Computed values

AuAlTiSe₄ (space group I-4), constrained to the AgAlTiSe₄ lattice / HSE06 / absorption edge at α = 10 μm⁻¹ 2.234 eV / power reflection coefficient at 589 nm 30.90 % / refractive index at 589 nm 3.491 / extinction coefficient at 589 nm 0.200 / refractive index at 193 nm 1.989 / extinction coefficient at 193 nm 1.252
Ag7Ga (space group Fmmm) / GFN1-xTB (tight binding) (remark: without LO-TO splitting) / ω_max(Γ) 168 1/cm
AgZn₅ (space group P-62m) / HSE12s / calculated electronic band gap 0.00 eV
FeIr₆Cu (space group P4/mmm) / PBEsol / average DOS within approximately ±0.2 eV of the Fermi level 1.323 states/eV per atom / electron spin polarization in an energy window around EF 19.06 % / largest atomic spin magnetic moment 2.410 μB
FeCoPdMn (space group I-4m2) / PBEsol+DMFT / largest screened d-shell local moment in the paramagnetic phase 3.243 μB / largest equal-time local magnetic moment of any d shell 3.486 μB
C₅H₉NO₆S (space group P-1), -1.5% uniaxial deformation along [001] / HSE06+D3 / atomic volume 9.7 Å³ per atom; vs experimental value: unstrained C5H9NO6S (P-1): volume 10.08 Å³/atom (295 K, diffraction)
HgSiSe (space group P3m1), pressure: 3 GPa / WC / average DOS within approximately ±0.2 eV of the Fermi level 0.303 states/eV per atom / average Fermi velocity 8.627 10⁵ m/s
Sn₂Ta₂SSe₇ (space group P3m1), (0001) in-plane biaxial strain of -1.6% / LDA / average DOS within approximately ±0.4 eV of the Fermi level 0.343 states/eV per atom
BeCdHgSe3 (space group P3m1), -0.5% biaxial strain in the (0001) plane / PET-OMat-S (machine-learned potential) / strain energy per atom 0.314 meV atom⁻¹ / half-trace of the in-plane stress tensor (compression negative) -0.392 GPa
BaLaSn₂O₆ (space group P4/mmm) / r2SCAN (remark: doubtful) / crystal density 6.909 g/cc
In₃GaAs₃P (space group P4/mmm), (001) in-plane biaxial strain of +1.2% / r2SCAN / length of lattice vector a 3.984 Å / lattice constant c 11.03 Å / crystal density 6.355 g/cc / ⟨dNN⟩ 2.708 Å / d_min(As–first shell) 2.631 Å / maximum distance from As to its first-shell neighbors 2.884 Å
MnFeCo2Ni (space group Fmm2) / SevenNet-0 (machine-learned potential) (remark: doubtful: it relaxed to a cell whose proportions differ from the given one's by over 8%; without LO-TO splitting) / ω_max(Γ) 291 1/cm